{"compound": "alpha-Sn", "space_group": "Fd-3m", "system": "under 2 GPa pressure", "method": "AM05", "remark": "without LO-TO splitting", "highest zone-center phonon [cm-1]": 193, "expt.": "Sn (diamond cubic (alpha-Sn), Fd-3m): highest zone-centre phonon = 198 cm⁻¹ (film, 300 K, Raman spectroscopy)"}
{"compound": "zinc-blende ZnSe", "space_group": "F-43m", "system": "+1.5% biaxial strain in the (001) plane", "method": "AM05", "volume [Å³/atom]": 23.4, "expt.": "unstrained ZnSe (F-43m): volume = 22.76 Å³/atom (diffraction)"}
{"compound": "fluorite CaF2", "system": "+1.5% [001] uniaxial strain", "method": "PBEsol+D3(BJ)", "volume [Å³/atom]": 13.1, "expt.": "unstrained CaF2 (Fm-3m): volume = 13.58 Å³/atom (diffraction)"}
{"compound": "Al2GaP2As", "space_group": "I-4m2", "method": "DFT-PBEsol", "remark": "without LO-TO splitting", "highest zone-center phonon [cm-1]": 437}
{"compound": "LiSbTe2", "space_group": "R-3m", "method": "DFT (LDA)", "volume [Å³/atom]": 26.5}
{"compound": "fluorite-type NbH2", "space_group": "Fm-3m", "method": "DFT-PBE", "volume [Å³/atom]": 7.9, "expt.": "volume = 7.92 Å³/atom (diffraction)"}
{"compound": "hcp Zn", "system": "under 10 GPa pressure", "method": "DFT-PBEsol", "resistivity from phonons at 300 K (in the basal plane) [μΩ cm]": 5.744, "resistivity from phonons at 300 K (along c) [μΩ cm]": 4.371, "electron-phonon coupling constant λ": 0.284, "electrons' mean free path at 300 K [nm]": 21.91, "expt.": "Zn (P63/mmc) at ambient pressure: resistivity = 6.1 μΩ cm (single crystal, along c), electron–phonon coupling constant = 0.38 (by McMillan's formula, from measured Tc with mu* = 0.13); Zn (hexagonal, P63/mmc) at ambient pressure: resistivity = 5.9 μΩ cm (single crystal, in the basal plane, 298 K)"}
{"compound": "double perovskite WMgBa2O6", "system": "under 10 GPa pressure", "method": "DFT-PBEsol", "remark": "without LO-TO splitting", "highest zone-center phonon [cm-1]": 858, "expt.": "WMgBa2O6 (Fm-3m) at ambient pressure: highest zone-centre phonon = 813 cm⁻¹ (powder, Raman)"}